First-principles data

| Formula | Symmetry | System | Method | Theoretical band gap [eV] | measured |
|---|---|---|---|---|---|
| Rb2NaScBr6 | Fm-3m | - | HSE | 4.52 | - |
| AlLa3O6 | Cmc2_1 | - | HSE | 5.82 | - |
| α-NaFeO2-type HfSrN2 | R-3m | - | r²SCAN | 0.64 | - |
| Sb3AsTe6 | P21/m | - | r²SCANh | 0.40 | - |
| SnAc2I2 | R-3m | - | HSE | 0.71 | - |
| Nb2Ba3O8 | R-3 | - | DD-r²SCANH with spin-orbit coupling | 7.55 | - |
| tetraindium tritelluride | Pnnm | start: r²SCAN | GW (G0W0@r²SCAN) | 0.57 | band gap 0.46 eV |
| SrLi2I4 | C2/m | - | HSE | 5.04 | - |
| ScY7Lu8O24 | P-3m1 | - | r²SCAN0 | 5.79 | - |
| potassium trifluoromethanolate | P2_1/c | - | DD-RSH-CAM | 12.80 | - |
| Cu2HgGeTe2S2 | Fmm2 | - | r²SCAN | 0.00 | - |
| SnMgRb2Te4 | I-42m | - | HSE | 1.81 | - |
| europium(II) thiosilicate | P2_1/m | - | HSE | 2.00 | - |
| Au5Pd3 | Cmmm | - | r²SCAN | 0.00 | - |
| CoK2O2 | P2_1/c | - | r²SCAN+U | 2.68 | - |
| MgZn7Se8 | F-43m | - | DD-RSH-CAM with spin-orbit coupling | 3.02 | - |
| GdBr2Cl | C2/m | - | r²SCAN+rVV10 | 3.52 | - |
| Sn2OI2 | C2/m | - | HSE | 2.07 | - |
| AlZnAsSe | Pmn2_1 | - | HSE | 2.42 | - |
| AgFeMo2O8 | P2/c | - | r²SCAN+rVV10 | 1.35 | - |
| barium hexathiodiphosphate(IV) | P2_1/c | - | HSE | 4.25 | band gap 4.3 eV (powder, 295 K, UV-vis diffuse reflectance) |
| CdHg7Cs16I8Br24 | Cm | - | HSEsol | 3.60 | - |
| WV7Ti4O28 | R3 | - | HSE | 0.00 | - |
| AlAgP2Se6 | C2 | - | HSE06+D3 | 2.05 | AlAgP2Se6 (monoclinic): band gap 2.42 eV |